| crystal | space group | case | functional | volume [Å³/atom] | experimental value |
|---|---|---|---|---|---|
| CuGa0.25B0.75Se2 | I-42d | random alloy | DFT (r2SCAN) | 18.1 | - |
| InTl3S2 | C2/m | - | r2SCAN+rVV10 | 28.6 | - |
| SnSe1.848O0.152 | P-3m1 | disordered solid solution | r2SCAN+rVV10 | 25.8 | - |
| Ni0.875Mg0.125WO4 | P2/c | random alloy | r2SCAN+U | 10.7 | - |
| Ba2Sc2B4O11 | C2/c | - | DFT (r2SCAN) | 12.3 | volume = 12.30 Å³/atom (diffraction) |
| Cu0.1Ag0.9GaTe2 | I-42d | random alloy | r2SCAN+rVV10 | 29.8 | - |
| PdRhBa6 | C2/m | - | r2SCAN+rVV10 | 48.0 | - |
| CdGe0.25Si0.75P2 | I-42d | disordered solid solution | DFT (r2SCAN) | 21.5 | - |
| Zr2InN0.25C0.75 | P63/mmc | disordered solid solution | DFT (r2SCAN) | 18.2 | - |
| ZnCu2O4 | Fd-3m | - | DFT (r2SCAN) | 10.1 | - |
| Y1.8Sc0.2Si2O7 | C2/m | random alloy | DFT (r2SCAN) | 12.9 | - |
| Gd0.875Y0.125NbO4 | C2/c | disordered solid solution | DFT (r2SCAN) | 12.7 | - |
| ordered MoSe0.5S1.5 | P-6m2 | - | r2SCAN+rVV10 | 18.7 | - |
| Nb2.25Ta0.75B4 | Immm | random alloy | DFT (r2SCAN) | 10.4 | - |
| Sn0.485Zr0.515Se2 | P-3m1 | disordered solid solution | r2SCAN+rVV10 | 26.2 | - |
| Cu3As0.75Sb0.25Se4 | I-42m | disordered solid solution | DFT (r2SCAN) | 21.7 | - |
| C15 ScIr2 | Fd-3m | - | DFT (r2SCAN) | 16.6 | volume = 16.53 Å³/atom (diffraction) |
| double perovskite YSr2SbO6 | - | - | DFT (r2SCAN) | 14.1 | - |
| Ca2CoTeO6 | P21/c | - | r2SCAN+U | 11.8 | - |
| BiFe0.625Al0.375O3 | R3c | disordered solid solution | r2SCAN+U | 12.1 | - |
| CdGe0.5Si0.5P2 | I-42d | disordered solid solution | DFT (r2SCAN) | 21.8 | - |
| LaCuO3 | R-3c | - | DFT (r2SCAN) | 11.5 | volume = 11.54 Å³/atom (diffraction) |
| defect chalcopyrite ZnGa2Te4 | I-4 | - | r2SCAN+rVV10 | 30.1 | - |
| Na2PdO6H6 | P-3 | - | r2SCAN+rVV10 | 8.6 | - |
| SrO1.5N0.5 | I4/mmm | random alloy | DFT (r2SCAN) | 14.8 | - |
| Pd0.254Pt0.746 | Fm-3m | disordered solid solution | DFT (r2SCAN) | 15.2 | - |
| InRhCa2 | Cm | - | r2SCAN+rVV10 | 26.3 | - |
| löllingite-type ruthenium diarsenide | - | - | DFT (r2SCAN) | 16.9 | volume = 16.61 Å³/atom (diffraction) |
| Ge0.976Hf0.024O2 | P42/mnm | disordered solid solution | DFT (r2SCAN) | 9.4 | - |
| Cd0.5Zn0.5GeP2 | I-42d | disordered solid solution | DFT (r2SCAN) | 21.2 | - |
| AlB2-type ytterbium diboride | - | - | DFT (r2SCAN) | 11.6 | volume = 11.38 Å³/atom (diffraction) |
| SrAg1.5Rh0.5Ge2 | I4/mmm | random alloy | DFT (r2SCAN) | 20.9 | - |